First-principles data

At the SevenNet-l3i5 (machine-learned potential) level, ordered Rb0.5Li0.5TaO3 (P4/mmm) shows a bulk modulus of 191 GPa. According to DFT (r2SCAN), MoNb5C3B3 (P3m1) has a density of states within about 0.4 eV of the Fermi level of 0.417 states/eV per atom. At the DFT (PBEsol) level, IrNiSi2 (P4mm) shows a density of states within about 0.2 eV of the Fermi level of 0.417 states/eV per atom and a mean Fermi velocity of 4.190 10⁵ m/s. At the DFT (PBE) level, ZnCd2SeTe2 (P3m1) shows a lowest optical phonon at the zone centre (negative if imaginary) of 28.04 cm⁻¹. According to DFT (PBEsol), PbSi11 (P3m1) has a bulk modulus of 83 GPa. According to DFT (PBE), a sheet of YTe3 has a lattice constant a of 4.341 Å, a mean distance to the nearest neighbour of 3.138 Å and a height between the outermost atoms of 9.162 Å. According to DFT (PBE), VTaN2 (Imm2) has a volume of 9.9 Å³ per atom. At the DFT (PBE) level, zinc-blende aluminum nitride (uniaxially strained by -1% along [001]) (remark: without LO-TO splitting) shows a highest zone-center phonon of 642 cm⁻¹. In experiments on AlN (F-43m), the highest zone-centre phonon is 646 cm⁻¹ (film, infrared spectroscopic ellipsometry). According to GFN1-xTB (tight binding), 3R-tungsten diselenide has a bulk modulus of 54 GPa. Experimentally, WSe2 (P63/mmc) has a bulk modulus of 72 GPa. According to PW91, Ni4Pd2Co3Fe3 (Cm) has a theoretical band gap of 0.00 eV. At the MACE-MPA-0 (machine-learned potential) level, TaScY2O7 (Cmmm) shows a formation energy of -3.39 eV per atom. At the SevenNet-l3i5 (machine-learned potential) level, FeLa2NaO6 (R-3) shows a volume of 13.0 Å³ per atom.